First-principles data

vdW-DF run on 3R graphite (carbon), V_C^{0}, under -0.75% of biaxial strain in the (0001) plane, 32-atom cell (remark: doubtful: the moment doesn't fit the electron count, so bands are partly filled on this k-mesh) finished: total spin moment m_s of the cell = 0.837 μ_B, maximum spin magnetic moment on a single atom = 0.210 μ_B
SevenNet-l3i5+D3(BJ) (machine-learned potential) run on ordered WS0.5Se1.5 in P2/m, ultrathin sheet, 2 layers finished: energy of cleavage = 0.53 J/m^2
r²SCAN run on NaCrF4 in P2/m finished: magnetization M = 0.50 μB/atom
GGA-PBEsol run on CoCuAl2(100) slab in Pmn2_1, 6.2 Å film finished: N(E) within ~0.2 eV of E_F = 0.697 states/eV per atom
r2SCAN+rVV10 run on TiWNi2 in P4/mmm finished: N(E) within ~0.2 eV of E_F = 0.731 states/eV per atom, average band velocity magnitude at E_F = 3.390 10⁵ m/s, degree of spin polarisation around E_F = 12.78 %, maximum spin magnetic moment on a single atom = 0.540 μ_B
r²SCAN run on MgZnSn2O6 in R3, Bi_Sn (site 2 of 2), 1 in 8 (remark: doubtful) finished: calculated largest energy gap near the Fermi level = 1.087 eV
GGA-PBE run on tellurium-I(10-11) slab, 11.6 Å film finished: surface energy σ = 0.46 J/m^2
r²SCAN run on AlB2-type VB2 in P6/mmm, (11-20) surface, 4.5 Å film finished: calculated electronic band gap = 0.00 eV [expt.: bulk VB2 (P6/mmm): band gap 0 eV (a metal, no gap)]
GGA-PBE run on TiO2 (titanium dioxide) in C222_1, V_O^{0} (site 1 of 3), 36-atom cell, O-rich finished: E_f = 5.98 eV
PET-OMAD-S (machine-learned potential) run on CuPt-type In0.5Ga0.5As(11-20) slab, 4.2 Å film finished: surface energy σ = 0.47 J/m^2
GGA-PBE run on hexagonal La2O3 in P-3m1, (0001) surface, 6.2 Å film finished: calculated electronic band gap = 3.83 eV [expt.: bulk La2O3 (P-3m1): band gap 5.4 eV (single crystal, optical absorption edge)]
LDA run on AcH2 (actinium dihydride) in Fm-3m finished: N(E) within ~0.2 eV of E_F = 0.311 states/eV per atom, average band velocity magnitude at E_F = 5.554 10⁵ m/s
GGA-PBE run on YScSi2O7 in C2 finished: elastic-constant Debye temperature T_D = 598.4 K
GGA-PBEsol run on cubic cesium silver antimony bromide, S_Br, 1 in 18 finished: calculated largest energy gap near the Fermi level = 0.581 eV, calculated gap between the highest occupied and lowest unoccupied levels = 0.000 eV [expt.: undoped Cs2AgSbBr6 (double perovskite, Fm-3m): band gap 1.64 eV (indirect)]
GGA-PBE run on W2AlN(10-10) slab in P6_3/mmc, 9.8 Å film finished: surface energy σ = 2.07 J/m^2
WC run on RbAu4In6 in P-6m2 finished: N(E) within ~0.4 eV of E_F = 0.342 states/eV per atom